First-principles data

crystal & space group & system & functional & remark & result & measured \\
\hline
T-phase FeBiO$_{3}$ & - & -1.2% strain applied along the [110] axis & HSE & - & largest spin moment on one atom 4.082 μB & FeBiO3 (R3c): ordered moment 3.9 μB (for Fe, give or take 0.2, including the spin that spreads onto neighbouring oxygen, at 5 K, by inelastic neutron scattering, on a single crystal) \\
Ti2AlN & P63/mmc & +1.6% uniaxial strain along [0001], other dimensions held & PET-OMat-S (machine-learned potential) & - & energy relative to the unstrained cell 3.060 meV/atom; uniaxial stress, positive in tension 4.475 GPa & - \\
tetragonal ordered MgSe$_{0.2}$Te$_{0.8}$ & I-4 & - & GGA-PBEsol & without LO-TO splitting & highest zone-center phonon 279 cm-1 & - \\
triclinic SnInCuTeSe$_{3}$ & P1 & - & r²SCAN & - & calculated band gap 0.56 eV & - \\
tetragonal CrLi$_{2}$RbO$_{4}$ & I-42m & nonmagnetic calculation & vdW-DF-cx & doubtful: it includes the strain energy of another functional's geometry & energy relative to the ferromagnetic start 247.5 meV per Cr atom & - \\
trigonal PbLiRbF$_{6}$ & P312 & at the lattice parameters of RbLiGeF$_{6}$ & r2SCANh & - & calculated band gap 5.56 eV & - \\
Pt4S & P-421c & - & SCAN & - & calculated band gap 0.00 eV & - \\
orthorhombic MoTaN$_{2}$ & Pmma & - & r²SCAN & - & formation energy -0.77 eV/atom & - \\
Ag6CdIn & P4/mmm & - & WC & - & volume 17.6 Å³/atom & - \\
cubic MoSrSe$_{3}$ & Pm-3m & - & GGA-PBEsol & - & bulk modulus 81 GPa & - \\
monoclinic SnSr$_{2}$H$_{8}$ & C2/m & - & DD-r2SCANH & - & calculated smallest direct gap 4.479 eV; median energy of the optical transitions 8.414 eV & - \\
tetragonal CoCr$_{8}$ & I4/mmm & -2.4% strain applied along the [100] axis & r²SCAN & - & calculated band gap 0.00 eV & - \\
triclinic C$_{12}$H$_{16}$NiO$_{2}$S$_{8}$ & P-1 & - & evGW0@r2SCAN & - & calculated band gap 1.98 eV & - \\
orthorhombic Al$_{2}$In$_{3}$P$_{2}$As$_{3}$ & Imm2 & - & GGA-PBEsol & - & formation energy -0.29 eV/atom & - \\
BeCdHgSe3 & P3m1 & -0.5% biaxial strain in the (0001) plane & HSE & - & volume 24.9 Å³/atom & - \\
orthorhombic Hg$_{3}$AgNb$_{6}$ & Amm2 & - & PET-OMat-S (machine-learned potential) & - & formation energy 0.14 eV/atom & - \\
Mg2Al2FeS6 & C2/m & - & BEEF-vdW & doubtful: the cell isn't fully relaxed & largest spin moment on one atom 3.379 μB & - \\
trigonal Al$_{2}$CuNi$_{3}$ & P3m1 & - & LDA & - & elastic constant C33 360.9 GPa; elastic constant C44 67.88 GPa; Poisson's ratio (Hill average) 0.338; longitudinal speed of sound in a polycrystal 6.080 km/s; transverse speed of sound in a polycrystal 3.005 km/s; elastic Debye temperature 446.6 K & - \\
monoclinic Nb$_{2}$V$_{2}$S$_{5}$Se$_{3}$ & Pm & antiferromagnetic order between adjacent (001) planes & r2SCAN+D3(BJ) & - & density of states within about 0.4 eV of the Fermi level 0.462 states/eV per atom; spin polarisation near the Fermi level 2.71 %; largest spin moment on one atom 1.417 μB & - \\
tetragonal In$_{3}$AgAu$_{3}$Sb$_{2}$ & I-4m2 & - & MGGAC & - & density of states within about 0.2 eV of the Fermi level 0.272 states/eV per atom & - \\
tetragonal Sr$_{2}$Pd$_{4}$As$_{3}$Pb & P-4m2 & biaxial ε$_{∥}$ = -2.25%, (110) plane & GGA-PBEsol & - & density of states within about 0.2 eV of the Fermi level 0.533 states/eV per atom; mean in-plane stress, positive in tension -2.571 GPa & - \\
La3AsS3 & P21/m & +1.6% uniaxial strain along [001] & SCAN0 & - & calculated band gap 1.74 eV & - \\
M'-type TaLuO$_{4}$ & - & biaxial ε$_{∥}$ = +2%, (100) plane & r²SCAN & - & electron effective mass 2.07 m_e & - \\
In2Ti2O7 & C2/m & - & HSE & - & calculated smallest direct gap 4.885 eV & - \\
monoclinic Pt$_{2}$SnSe$_{6}$ & C2/m & - & PET-MAD-S 1.6+D3(BJ) (machine-learned potential) & - & lowest optical phonon at the zone centre (negative if imaginary) 62.32 cm⁻¹ & - \\
VCo & Pm-3m & - & PET-OMat-S (machine-learned potential) & - & volume 12.2 Å³/atom & - \\
YBrClI & P-1 & - & DD-PBE0 & - & calculated smallest direct gap 4.229 eV & - \\
MnPdSeS3 & Cm & - & HSE & - & magnetic moment 0.50 μB/atom & - \\
VIrCoNi & Pmmm & - & r²SCAN & doubtful & density of states within about 0.2 eV of the Fermi level 0.525 states/eV per atom; mean Fermi velocity 3.570 10⁵ m/s; spin polarisation near the Fermi level -58.78 %; largest spin moment on one atom 1.491 μB; orbital moment of the most magnetic element 0.071 μB & - \\
monoclinic ZnAg$_{2}$SiO$_{4}$ & Pc & +1.6% biaxial strain in (001), no Poisson relaxation & r²SCAN & doubtful & hole mass (harmonic mean over directions) 3.407 m_e & - \\
tetragonal In$_{4}$CdPd & P4/mmm & - & PET-OMat-S (machine-learned potential) & - & lowest optical phonon at the zone centre (negative if imaginary) 60.34 cm⁻¹ & - \\
Al7N3Sb2As2 & P1 & on the lattice of Ga7N3Sb2As2 & HSE & - & calculated smallest direct gap 1.516 eV; median energy of the optical transitions 4.593 eV & - \\